Computed values

| formula | symmetry | method | volume per atom [A^3/atom] | experiment |
|---|---|---|---|---|
| LaBiAl2O6 | Cmc21, #36 | DFT (r2SCAN) | 11 | - |
| Nb4SiC2 | Cmcm | DFT (r2SCAN) | 14 | - |
| BiMo6Te6I | R-3, #148 | rev-vdW-DF2 | 26 | - |
| MgRe2N4 | Cmm2 | DFT (r2SCAN) | 11 | - |
| HgCd3 | P-3m1, #164 | r²SCAN+rVV10 | 22 | - |
| Lu5Si3C | P63/mcm, #193 | DFT (r2SCAN) | 20 | - |
| Fe8AuAl | R3m, #160 | DFT (r2SCAN) | 13 | - |
| KBaPdTaO6 | F-43m, #216 | r²SCAN+rVV10 | 13 | - |
| MoTeSe | P321, #150 | rev-vdW-DF2 | 24 | - |
| Li2HgGeTe4 | I-42m | r²SCAN+rVV10 | 31 | - |
| SrGeN2 | P21/c, #14 | DFT (r2SCAN) | 15 | - |
| Mg3Be8Al6Si2N16 | P-3m1, #164 | DFT (r2SCAN) | 9 | - |
| Fe2O3 | C2/m, #12 | hybrid DFT (HSE06) | 14 | Fe2O3 (R-3c): volume = 10.04 Å³/atom (diffraction) |
| FeMo(BO3)2 | R-3 | r²SCAN+U | 10 | - |
| BaPbS2 | C2/c, #15 | r²SCAN+rVV10 | 30 | - |
| Ir4GeSb3 | P21/m, #11 | DFT (r2SCAN) | 19 | - |
| CsSc4Ir12Zn2Sn2 | P4/mmm | DFT (r2SCAN) | 18 | - |
| Ba2CaMoO6 | I4/m, #87 | DFT (r2SCAN) | 15 | Ba2CaMoO6 (Fm-3m): volume = 14.71 Å³/atom (diffraction) |
| CsAsS3 | Cmce, #64 | r²SCAN+rVV10 | 31 | - |
| Mo8Si15As | P4mm, #99 | DFT (LDA) | 13 | - |
| Si2ON2 | Cmc21, #36 | DFT (PBEsol) | 12 | volume = 11.70 Å³/atom (diffraction) |
| Pd2V5Mo2N6 | P3m1, #156 | r²SCAN+rVV10 | 10 | - |
| Dy7O9F3 | R3 | DFT (r2SCAN) | 14 | - |
| Ga4AsP3 | P-43m, #215 | DFT (r2SCAN) | 21 | - |
| RbBiO3 | C2/m, #12 | r²SCAN+rVV10 | 19 | - |
| Mg3ScN3 | P63/mmc, #194 | DFT (r2SCAN) | 12 | - |
| NaBa4Lu3H6O6 | P21/c, #14 | HSEsol | 16 | - |
| V7SiO20 | P-1, #2 | r²SCAN+U | 15 | - |
| TbNiGe | Pnma, #62 | DFT (r2SCAN) | 18 | - |
| K2Cu2HfTe4 | P42/mcm, #132 | DFT (r2SCAN) | 31 | - |
| Ti7Si3N9 | P3m1, #156 | DFT (r2SCAN) | 10 | - |
| Ta2CdC | R-3m, #166 | DFT (PBEsol) | 15 | - |